{"formula": "BaVAs2O8", "sg": "C2/m", "xc": "HSE", "maximum local spin moment [μB]": 0.985}
{"formula": "UAuP2", "sg": "I4/mmm", "xc": "PBEsol+SOC", "remark": "doubtful", "maximum local spin moment [μB]": 0.037}
{"formula": "NdBr3", "sg": "Cmcm", "xc": "B1WC", "maximum local spin moment [μB]": 2.852}
{"formula": "Pt5Ni", "sg": "P4/mmm", "case": "spins alternating (110) planes", "xc": "GGA-PBEsol", "remark": "doubtful", "maximum local spin moment [μB]": 0.000, "DOS spin polarization near E_F [%]": -7.09}
{"formula": "NaMnO2", "sg": "P-1", "experiment": "ordered moment = 2.92 μB (for Mn, neutron powder diffraction)", "xc": "PBEsol+SOC", "maximum local spin moment [μB]": 3.460, "magnitude of the largest atomic orbital magnetic moment [μB]": 0.014}
{"formula": "Ca2VInAl2S8", "sg": "P-42m", "xc": "r2SCAN+rVV10", "maximum local spin moment [μB]": 1.803}
{"formula": "Mg3ZnV2O8", "sg": "R-3m", "case": "+1.2% uniaxial strain along [0001]", "xc": "HSE", "maximum local spin moment [μB]": 1.095}
{"formula": "NaUO3", "sg": "Pm-3m", "experiment": "NaUO3 (Pnma): ordered moment = 0.2 μB (for U, roughly, at a low temperature, by neutron diffraction, on a powder)", "xc": "HSE", "maximum local spin moment [μB]": 0.857}
{"formula": "wolframite-type MnMoO4", "sg": "P2/c", "case": "-0.75% biaxial strain in the (001) plane", "xc": "PBEsol+U", "maximum local spin moment [μB]": 4.468}
{"formula": "CsRbMnCl4Br2", "sg": "I-4m2", "case": "on the lattice of CsKMnCl4Br2", "xc": "GGA-PBEsol", "maximum local spin moment [μB]": 2.832}
{"formula": "KOsOCl4", "sg": "C2/m", "xc": "MVS", "remark": "doubtful: the k-mesh, or the interpolation on it, may be too coarse", "maximum local spin moment [μB]": 0.641}
{"formula": "UAuCu4", "sg": "F-43m", "case": "+1.6% uniaxial strain along [001]", "xc": "GGA-PBEsol", "remark": "not the ground state; doubtful: a reported test of magnetic order or of stability may not show what is said of it", "maximum local spin moment [μB]": 1.363}
{"formula": "CrMn2I6", "sg": "C2/m", "xc": "r2SCAN+rVV10", "maximum local spin moment [μB]": 4.480}
{"formula": "VTe2", "sg": "P63mc", "case": "at 2 GPa", "xc": "SOGGA11", "remark": "doubtful", "maximum local spin moment [μB]": 0.000}
{"formula": "C16H28CuN2O2", "sg": "C2/c", "xc": "PBEsol+SOC", "maximum local spin moment [μB]": 0.519, "magnitude of the largest atomic orbital magnetic moment [μB]": 0.084}
{"formula": "Co2Pt", "sg": "C2/m", "case": "spins parallel", "xc": "MVS", "maximum local spin moment [μB]": 1.957}
{"formula": "CrPt5", "sg": "P4/mmm", "xc": "PBEsol+SOC", "remark": "doubtful: the run may have ended in a false, metastable or unconverged electronic or spin state", "maximum local spin moment [μB]": 0.367, "magnitude of the largest atomic orbital magnetic moment [μB]": 0.009}
{"formula": "Cu2CoI4", "sg": "Fmm2", "case": "+2.25% biaxial strain in the (001) plane, other dimensions held", "xc": "HSE", "maximum local spin moment [μB]": 2.572, "median photon energy hν for optical transitions [eV]": 7.825}
{"formula": "RbCrSe2O8", "sg": "P-3", "case": "spins up-up-down", "xc": "HSE", "maximum local spin moment [μB]": 2.837, "ΔE relative to the FM-initialised state [meV per Cr atom]": -1.084}
{"formula": "Mg2Mn2S3Te", "sg": "Cm", "case": "spins parallel", "xc": "GGA-PBEsol", "maximum local spin moment [μB]": 4.329}
{"formula": "Sr3Fe3Si2SbO14", "sg": "P321", "case": "spins up-up-down", "experiment": "Sr3Fe3Si2SbO14 (P321): ordered moment = 4.31 μB (for Fe, 1.8 K, neutron powder diffraction)", "xc": "GGA-PBEsol", "maximum local spin moment [μB]": 3.543, "energy relative to the FM-initialized state [meV per Fe atom]": -48.67}
{"formula": "Ba2VInAl2S8", "sg": "P-42m", "xc": "LDA", "maximum local spin moment [μB]": 1.743}
{"formula": "Mg2CuF8", "sg": "C2/m", "xc": "GAM", "maximum local spin moment [μB]": 0.464}
{"formula": "Ta2VO6", "sg": "P42/mnm", "case": "+2% biaxial strain in the (001) plane", "xc": "EV93", "remark": "not the ground state", "maximum local spin moment [μB]": 2.439, "median photon energy hν for optical transitions [eV]": 2.348}
{"formula": "AgMnO2", "sg": "P-1", "xc": "TASK", "maximum local spin moment [μB]": 3.809}
{"formula": "CrZn", "sg": "Pm-3m", "xc": "HSE", "maximum local spin moment [μB]": 3.784}
{"formula": "PrAgO3", "sg": "R-3c", "xc": "HSE", "maximum local spin moment [μB]": 1.770}
{"formula": "BaRuO4", "sg": "I41/amd", "xc": "OFR2", "maximum local spin moment [μB]": 1.012}
{"formula": "NaMnAsO4", "sg": "I-4", "case": "spins 120° spiral", "xc": "PBEsol+U", "maximum local spin moment [μB]": 3.948, "energy relative to the ferromagnetically initialized state [meV per Mn atom]": -2.496}
{"formula": "Sc2FeVO6", "sg": "R3", "case": "-0.8% biaxial strain in the (0001) plane", "xc": "HSE", "maximum local spin moment [μB]": 4.132, "strain energy per atom [meV atom⁻¹]": 1.712, "avg. in-plane stress (+ = tension) [GPa]": -3.190}
{"formula": "BaCu3O4", "sg": "Cmmm", "case": "+2.25% uniaxial strain along [001], other dimensions held", "xc": "r2SCAN-L", "remark": "doubtful", "maximum local spin moment [μB]": 0.467}
{"formula": "UO2Br", "sg": "Cmcm", "case": "+2.4% uniaxial strain along [100]", "xc": "r2SCAN+D3(BJ)", "maximum local spin moment [μB]": 0.887, "strain energy per atom [meV atom⁻¹]": 13.00, "uniaxial stress σ (positive in tension) [GPa]": 8.115}